First-principles data

WCu [P4/nmm], +1.6% biaxial strain in the (100) plane, other dimensions held / PET-MAD-S 1.6 (machine-learned potential) / strain-induced change in total energy: 9.762 meV atom⁻¹ / average in-plane stress (tensile positive): 6.646 GPa
beta-copper monochloride / PBE+D4 / Voigt–Reuss–Hill shear modulus: 9.96 GPa / E_Hill: 28.08 GPa / elastic constant C11: 61.06 GPa / elastic constant C12: 46.64 GPa / elastic constant C13: 42.75 GPa [lab value: CuCl (F-43m): shear modulus = 8.9 GPa, Young's modulus = 24.8 GPa]
Ni4N [Pm-3m] / PBE / magnetic moment: 0.31 μB/atom
GeSiO₄ [P2₁, monoclinic], -3.6% biaxial strain parallel to (100), zero out-of-plane strain / PBE+D3 / CBM effective mass: 0.57 m0
ScCo₄Al₈ [I4/mmm, tetragonal], +1.6% biaxial strain parallel to (110), zero out-of-plane strain / PBEsol / nearest-neighbor distance averaged over all atoms: 2.523 Å / shortest Sc–neighbor distance in the first coordination shell: 2.811 Å / d_max from Sc to its first coordination shell: 3.266 Å
MoO3, sheet, +2.4% biaxial strain in its plane / HSE06@PBE / computed band-gap energy: 3.63 eV
CuAl₃ [P4/mmm, tetragonal] / EAM (force field) / Voigt–Reuss–Hill shear modulus: 34.69 GPa / E_Hill: 92.79 GPa / ΔE (vs. C2/m phase): 17.40 meV atom⁻¹ / ν_VRH: 0.338 / polycrystalline P-wave velocity: 6.054 km s⁻¹ / speed of sound (shear waves, polycrystal): 2.998 km s⁻¹
Ta₃NbSe₁₀ [Pm, monoclinic] / MACE-MPA-0 (machine-learned potential) (remark: without LO-TO splitting) / top zone-centre optical mode: 216 cm⁻¹
HfOsSi [P-62m], +2.4% uniaxial strain along [11-20] / LDA (remark: doubtful: the average over energy may be far from the value at the Fermi level itself, and can even change the other way) / density of states within about 0.2 eV of the Fermi energy: 0.454 states/eV per atom
NbWSi [P6̄2m, hexagonal] / PBEsol / min. optical phonon freq. at Γ (imag. as negative): 119.0 cm⁻¹
Sb₂Se₂Te, free-standing 2D crystal / HSEsol / computed band-gap energy: 1.17 eV
rock-salt GaAs [Fm-3m] / r2SCAN / atomic volume: 18.9 Å³ per atom [lab value: GaAs (F-43m): volume = 22.59 Å³/atom (diffraction)]
L12 MnNi₃ [Pm3̄m, cubic] / r2SCAN / computed band-gap energy: 0.00 eV [lab value: band gap = 0 eV (ordered fcc, metallic, no gap)]
Ti₇NbC₄ [R3m, rhombohedral], +1.2% biaxial strain parallel to (101̄0) / WC / density of states within about 0.4 eV of the Fermi energy: 0.566 states/eV per atom
CdZnO₂ [R3m, rhombohedral], -1% biaxial strain parallel to (0001) / PBEsol / (0001) out-of-plane strain: 0.890 %
KAgBr2 [P-3m1] / PBE+D3(BJ) / min. optical phonon freq. at Γ (imag. as negative): 61.49 cm⁻¹ / mean clamped-ion dielectric constant: 3.716 / mean long-wavelength refractive index: 1.928 / double refraction (n_e − n_o): -0.082
L10 iron platinum, +0.5% biaxial strain parallel to (001) / LDA / computed band-gap energy: 0.00 eV
HfSnS₃Se [P3m1, trigonal] / HSE06 / computed minimum direct band gap: 2.079 eV
Ti₂CoCu [P4/mmm, tetragonal], -0.5% biaxial strain parallel to (100) / PBEsol (remark: doubtful) / largest local magnetic moment (spin contribution): 0.385 Bohr magnetons
In₃P₂As [P3m1, trigonal] / PET-OMAD-S (machine-learned potential) / elastic constant C44: 24.73 GPa / ν_VRH: 0.297 / theoretical Vickers hardness (H_v, empirical model): 4.323 GPa / polycrystalline P-wave velocity: 4.429 km s⁻¹ / speed of sound (shear waves, polycrystal): 2.378 km s⁻¹ / Debye characteristic temperature from elastic data: 265.8 K
Al₃As₂Sb [Imm2, orthorhombic] / PBE / Voigt–Reuss–Hill shear modulus: 35.41 GPa / E_Hill: 88.82 GPa / ν_VRH: 0.254 / theoretical Vickers hardness (H_v, empirical model): 5.346 GPa / polycrystalline P-wave velocity: 5.312 km s⁻¹
Ni (nickel) / PBE / elastic constant C11: 278.1 GPa / elastic constant C12: 157.7 GPa / elastic constant C44: 130.9 GPa / ν_VRH: 0.291 / polycrystalline P-wave velocity: 6.023 km s⁻¹ / speed of sound (shear waves, polycrystal): 3.268 km s⁻¹ [lab value: C11 = 250 GPa (single crystal, 298 K, demagnetised), C12 = 150 GPa (fcc, single crystal, 300 K), C44 = 130.9 GPa (single crystal, 4 K, 10 MHz pulse-echo), Poisson's ratio = 0.3 (annealed), longitudinal speed of sound = 5.6 km/s (approximate), transverse speed of sound = 3 km/s (polycrystal, 295 K)]
CdHg₂ZnTe₄ [Pmm2, orthorhombic], -1.2% uniaxial strain parallel to [001] / Stillinger-Weber (force field) / atomic volume: 32.2 Å³ per atom
AgAl₃ [C2/m, monoclinic], starting from the C2/m structure / MACE-MPA-0 (machine-learned potential) / ΔE (vs. P1̄ phase): 0.00 meV atom⁻¹
InGa₂B₂N₅ [I4̄m2, tetragonal] / PBE+D3(BJ) / atomic volume: 9.7 Å³ per atom
Li₂NbBiO₆ [R3̄, rhombohedral], +2.25% biaxial strain parallel to (0001) / SevenNet-0 (machine-learned potential) / atomic volume: 12.1 Å³ per atom
Cu₆MgO₄ [P6₃mc, hexagonal] / rigid-ion Morse (force field) (remark: doubtful: it relaxed to a cell whose proportions differ from the given one's by over 8%) / min. optical phonon freq. at Γ (imag. as negative): -87.08 cm⁻¹
Mg₂CaHgO₄ [R3m, rhombohedral] / r2SCAN+D3(BJ) / computed band-gap energy: 1.62 eV
Cd3HgSe4 [R3m] / PBEsol / atomic volume: 28.4 Å³ per atom
Fe3Pt2Pd3Ag4 [P2/m] / EAM (force field) (remark: not the ground state) / min. optical phonon freq. at Γ (imag. as negative): 58.02 cm⁻¹
ZnCdGeO₃ [P4mm, tetragonal] / r2SCAN+rVV10 / ΔH_f: -0.99 eV atom⁻¹
PbGeSi₁₄ [P4̄2m, tetragonal] / PBE / min. optical phonon freq. at Γ (imag. as negative): 66.28 cm⁻¹